Simulation summary

At the r2SCAN level, SrAs (C2/m, monoclinic) shows a mean atomic volume of 33.7 Å³/atom.

According to PBEsol, CdPbO3 (R-3, rhombohedral) has a ΔHf of -1.03 eV per atom.

At the HSE06+D3 level, CH3N3O2S (P-1, triclinic) (uniaxially strained by +3% along [001]) shows a mean atomic volume of 11.5 Å³/atom. In the lab, unstrained CH3N3O2S (P-1) shows a volume of 11.45 Å³/atom (120 K, diffraction).

At the HSE06 level, InS (I4/mmm, tetragonal) (under 1.5 GPa pressure) shows a calculated min. direct gap of 1.879 eV. When InS (Pnnm) at ambient pressure is measured, the smallest direct gap is 2.45 eV (single crystal, 290 K, electroreflectance).

According to LAK, α-CTa2 (P-3m1) has a mean density of states in a window of roughly ±0.2 eV centred on EF of 0.213 states/eV per atom and an average electron speed at the Fermi level of 5.598 10⁵ m/s.

At the PET-OMAD-S (machine-learned potential) level, Mg3Pb4S3Se4 (R3m, rhombohedral) (under +1.12% shear between [11-20] and [0001]) shows a strain energy Es of 0.398 meV atom⁻¹ and a stress in shear of 0.480 GPa.

According to HSE06, Cu2ZnSnS4 (I-4, tetragonal) (under 16 GPa pressure) has a lattice parameter along the a axis of 5.161 Å, a unit cell dimension c of 10.37 Å, a density of 5.281 g/cm3, an average nearest-neighbor distance of 2.217 Å, a distance from sulfur to the closest atom in its first coordination shell of 2.195 Å and a longest S bond length in the first coordination shell of 2.337 Å. Experimentally, Cu2ZnSnS4 (kesterite, I-4) at ambient pressure has a = 5.433, c = 10.837 Å (298 K, powder XRD) and a density of 4.56 g/cm³.

According to MS-B86bl, Mo4AuGeC2 (P-6m2, hexagonal) has a ΔHf of -0.02 eV per atom.

According to WC, Fe5CoRh2 (I4/mmm) has a mean density of states in a window of roughly ±0.2 eV centred on EF of 0.692 states/eV per atom, a DOS spin polarization near EF of -50.00 % and a maximum spin magnetic moment on a single atom of 2.909 Bohr magnetons.

At the PBEsol level, UCu2P2 (P-3m1, trigonal) (+1.5% (10-10) biaxial strain) (remark: doubtful) shows a net magnetization of 0.40 μB per atom.

According to PBEsol, CsKIn2O2 (Cm) has a mean atomic volume of 25.0 Å³/atom.

According to r2SCAN+rVV10, CaCo2Ge2 (I4/mmm, tetragonal) has a mean atomic volume of 15.7 Å³/atom.

At the r2SCAN level, Li3PtPd8 (R-3m, rhombohedral) shows a calculated band-gap energy of 0.00 eV.

At the MACE-MPA-0 (machine-learned potential) level, Si2CGe (Cmm2, orthorhombic) (uniaxially strained by +2% along [001]) shows a strain energy Es of 0.913 meV atom⁻¹ and a stress along the uniaxial loading direction (positive for tension) of 0.978 GPa.

At the PBEsol+DMFT level, PbFe2ZrO6 (R32) (on the lattice of PbAl2ZrO6) shows a calculated band-gap energy of 1.95 eV.

At the r2SCAN level, Pb5Ge2Sn3 (Imm2) (-1% biaxial strain in the (010) plane) shows a longest Sn bond length in the first coordination shell of 2.903 Å and a (010) out-of-plane strain of 0.903 %.

According to r2SCAN-L, WTiSn2Te8 (C2/m, monoclinic) (remark: doubtful: it includes the strain energy of another functional's geometry) has a ΔHf of -0.23 eV per atom.

According to r2SCAN, Gd3NbO7 (C222_1, orthorhombic) (under 15 GPa pressure) has a net magnetization of 1.91 μB per atom.

According to B3LYP, C17H15NO4 (P1, triclinic) has a calculated band-gap energy of 3.69 eV.

At the PET-MAD-S 1.6 (machine-learned potential) level, NbAuGa (P6_3/mmc, hexagonal) (remark: without LO-TO splitting) shows a highest optical phonon frequency at Γ of 213 1/cm.

At the r2SCAN level, Co2PtMn (Pmmm, orthorhombic) (remark: not the ground state; doubtful: it relaxed to a cell whose proportions differ from the given one's by over 8%; without LO-TO splitting) shows a highest optical phonon frequency at Γ of 270 1/cm.

According to HSE06+D3, Bi2OS2 (P4/nmm, tetragonal) has a calculated band-gap energy of 1.34 eV. In the lab, it shows a band gap of 0.99 eV (tetragonal layered, CeOBiS2 type, powder, diffuse reflectance).

At the HSE06 level, Rb3KCu2As2 (Pm, monoclinic) shows an average electron effective mass of 0.26 m_0.

At the LDA level, FeMnAl2 (P4/mmm, tetragonal) shows a mean density of states in a window of roughly ±0.2 eV centred on EF of 0.862 states/eV per atom, an average electron speed at the Fermi level of 2.629 10⁵ m/s, a DOS spin polarization near EF of -49.24 % and a maximum spin magnetic moment on a single atom of 2.012 Bohr magnetons.